Simulation summary

At the r2SCAN meta-GGA level, a (11-20)-oriented wurtzite lithium chloride surface (13.7-Å-thick slab) shows a calculated lowest direct band-gap energy E$_{dir}$ of 6.575 eV. When bulk LiCl (NaCl structure, Fm-3m) is measured, the band gap is 9.4 eV. At the HSE06 hybrid DFT level, a (001)-oriented rock-salt lead(II) selenide surface (space group No. 225) (9.4-Å-thick slab) shows a calculated lowest direct band-gap energy E$_{dir}$ of 1.299 eV. Measurements on bulk PbSe (rocksalt, Fm-3m) find a smallest direct gap of 0.29 eV (300 K). At the DFT (PBE) level, a (10-10)-oriented w-boron nitride surface (space group No. 186) (19.9-Å-thick slab) shows a calculated lowest direct band-gap energy E$_{dir}$ of 4.659 eV. In experiments on BN (hexagonal (layered), P63/mmc), the smallest direct gap is 6.42 eV (film, 300 K, photocurrent excitation spectroscopy). According to HSE06@PBE, cotunnite-type lead difluoride has a calculated lowest direct band-gap energy E$_{dir}$ of 5.771 eV. Experimentally, PbF2 (cubic, Fm-3m) has a band gap of 5.0 eV. At the HSE06 hybrid DFT level, S$_5$SeSn$_3$ (space group No. 146) shows a calculated lowest direct band-gap energy E$_{dir}$ of 2.108 eV. At the HSEsol level, a (0001)-oriented β-tin(IV) nitride surface (6.9-Å-thick slab) shows a calculated lowest direct band-gap energy E$_{dir}$ of 0.917 eV. Measurements on bulk Sn3N4 (γ, spinel, Fd-3m) find a band gap of 1.55 eV. At the DFT-LDA level, a (0001)-oriented ilmenite-type zinc metatitanate surface (space group No. 148) (13.8-Å-thick slab) shows a calculated lowest direct band-gap energy E$_{dir}$ of 3.180 eV. Experiment gives bulk ZnTiO3 (R-3) a band gap of 3.06 eV. At the DFT (PBE) level, a (010)-oriented BrCuTe$_2$ surface (space group No. 14) (4.8-Å-thick slab) (remark: doubtful: the gap is so narrow that the bands may be crossed or inverted) shows a calculated lowest direct band-gap energy E$_{dir}$ of 0.177 eV. When bulk BrCuTe2 (P21/c) is measured, the optical gap is 1.2 eV (single crystal, 298 K, spectral reflectance). At the HSE06 hybrid DFT level, a (0001)-oriented alpha-quartz silicon dioxide surface (9.1-Å-thick slab) shows a calculated lowest direct band-gap energy E$_{dir}$ of 5.545 eV. Experiment gives bulk SiO2 (P42/mnm) an optical gap of 8.75 eV (single crystal, 290 K, optical absorption threshold). At the r2SCAN meta-GGA level, a sheet of As$_2$Br$_2$ScV (space group No. 6) (number of layers: 1) shows a calculated lowest direct band-gap energy E$_{dir}$ of 0.815 eV. At the PBE0@PBE level, a (110) film of barium monotelluride (thickness ~10 Å, Cd replacing the outermost Ba atoms) shows a calculated lowest direct band-gap energy E$_{dir}$ of 1.573 eV. According to PBE+D3(BJ), a sheet of SnPtS4 (space group P2/m) (2 layers) has a calculated lowest direct band-gap energy E$_{dir}$ of 1.379 eV. According to DFT (PBE), the (100) surface of GaAl4As5 (space group Imm2) (8.0 Å film) has a calculated lowest direct band-gap energy E$_{dir}$ of 1.176 eV. At the HSE06 hybrid DFT level, a sheet of Hf$_2$S$_3$Se (space group No. 8) (number of layers: 1) shows a calculated lowest direct band-gap energy E$_{dir}$ of 1.665 eV. At the HSE06@PBE level, the (001) surface of Na2CdSnS4 (space group I-42m) (9.9 Å film) shows a calculated lowest direct band-gap energy E$_{dir}$ of 1.282 eV. According to DFT-LDA, a (100)-oriented PbSeSnTe surface (space group No. 129) (4.4-Å-thick slab) has a calculated lowest direct band-gap energy E$_{dir}$ of 1.222 eV. According to HSE03, the (11-20) surface plane of scandium gallium aluminum nitride ScGaAlN$_3$ (space group No. 156) (8.1-Å-thick slab) has a calculated lowest direct band-gap energy E$_{dir}$ of 2.683 eV. At the HSE06@PBE level, a (11-20)-oriented SSeZn$_2$ surface (space group No. 156) (5.9-Å-thick slab) shows a calculated lowest direct band-gap energy E$_{dir}$ of 3.453 eV. According to DFT (PBE), a (110)-oriented B3 zinc(II) oxide surface (6.5-Å-thick slab) has a calculated lowest direct band-gap energy E$_{dir}$ of 1.345 eV. As measured, bulk ZnO (zinc blende, F-43m) has a band gap of 3.27 eV. At the HSE06 hybrid DFT level, the (010) surface of InTe (space group C2/m) (6.7 Å film) (remark: doubtful: the step to a band edge, which was taken from another method's bands, may not hold here) shows a calculated lowest direct band-gap energy E$_{dir}$ of 0.785 eV. Experimentally, bulk InTe (I4/mcm) has a band gap of 0.22 eV (polycrystal, optical absorption). According to DFT (PBE), the (010) surface of InGaN2 (space group Cm) (6.8 Å film) has a calculated lowest direct band-gap energy E$_{dir}$ of 0.893 eV. Experimentally, In0.5Ga0.5N (alloy, wurtzite, P63mc) has a band gap of 1.75 eV (film, 295 K, optical absorption). At the HSE06 hybrid DFT level, Ge2Sc2S5 (space group P-3m1) shows a calculated lowest direct band-gap energy E$_{dir}$ of 1.360 eV. At the HSE06@PBE level, the gallium aluminum oxide GaAlO$_3$ (space group No. 148) shows a calculated lowest direct band-gap energy E$_{dir}$ of 5.957 eV. In the lab, GaAlO3 (alloy, R-3c) shows a band gap of 6.45 eV (film, XPS energy-loss onset). According to HSE06@PBE, a sheet of gallium(II) selenide (space group No. 187) (3 ML) has a calculated lowest direct band-gap energy E$_{dir}$ of 1.946 eV. Measurements on bulk GaSe (ε, P-6m2) find a smallest direct gap of 2.13 eV (single crystal, 4.2 K, magneto-optical absorption). At the HSE06@PBE level, the (100) surface plane of hafnium tin oxide HfSnO$_4$ (space group No. 65) (13.6-Å-thick slab) shows a calculated lowest direct band-gap energy E$_{dir}$ of 3.286 eV. At the PBE+D3(BJ) level, a sheet of S$_3$Sb$_4$Te$_3$ (space group No. 8) (number of layers: 1) shows a calculated lowest direct band-gap energy E$_{dir}$ of 0.808 eV. At the HSE06 hybrid DFT level, the (11-20) surface plane of cadmium mercury telluride CdHgTe$_2$ (space group No. 160) (4.6-Å-thick slab) shows a calculated lowest direct band-gap energy E$_{dir}$ of 2.312 eV. According to HSE06 hybrid DFT, the (11-20) surface plane of scandium gallium nitride ScGaN$_2$ (space group No. 156) (10.2-Å-thick slab) has a calculated lowest direct band-gap energy E$_{dir}$ of 2.902 eV. According to DFT-LDA, a (11-20)-oriented Ba$_2$OS surface (space group No. 156) (9.2-Å-thick slab) has a calculated lowest direct band-gap energy E$_{dir}$ of 2.017 eV. At the LDA+U level, the (010) surface of TiGeO4 (space group Cmmm) (9.6 Å film) shows a calculated lowest direct band-gap energy E$_{dir}$ of 1.011 eV. At the r2SCAN meta-GGA level, a (010)-oriented As$_4$Ga$_5$Sb surface (space group No. 44) (10.2-Å-thick slab) shows a calculated lowest direct band-gap energy E$_{dir}$ of 0.981 eV. According to LDA (VWN), orthorhombic thallous fluoride (space group No. 57) has a calculated lowest direct band-gap energy E$_{dir}$ of 2.777 eV.